First-principles data

DFT (r2SCAN) predicts that Cr4SnSe8 (F-43m) has a total magnetic moment per atom of 0.92 μ_B/atom.
DFT (r2SCAN) predicts that NiCu (Pmmn) has a total magnetic moment per atom of 0.00 μ_B/atom.
DFT (r2SCAN) gives Ta2V4Ge3N3 (C2/c) a total magnetic moment per atom of 0.00 μ_B/atom.
DFT (r2SCAN) predicts that PdCrPaO6 (P-31c) has a total magnetic moment per atom of 0.00 μ_B/atom.
DFT (r2SCAN) gives C14 FeBe2 (P63/mmc) a total magnetic moment per atom of 0.71 μ_B/atom. Experimentally, it has a saturation moment per atom of 0.65 μB (magnetization).
r2SCAN+rVV10 predicts that GeVTe3 (P-1) has a total magnetic moment per atom of 0.00 μ_B/atom.
DFT (r2SCAN) predicts that Ba3RuO7 (P4/mbm) has a total magnetic moment per atom of 0.00 μ_B/atom.
r2SCAN+U gives Cr3B7O13Cl (F-43c) a total magnetic moment per atom of 0.00 μ_B/atom.
DFT (r2SCAN) predicts that ordered CsCd0.5Zn1.5F6 (R-3m) has a total magnetic moment per atom of 0.11 μ_B/atom.
r2SCAN+U gives Pb2CrUO6 (C2/m) a total magnetic moment per atom of 0.00 μ_B/atom.
r2SCAN+U gives MgGaVO4 (P4_1) a total magnetic moment per atom of 0.00 μ_B/atom.
DFT (r2SCAN) gives Zr2Ti2Co (C2/m) a total magnetic moment per atom of 0.00 μ_B/atom.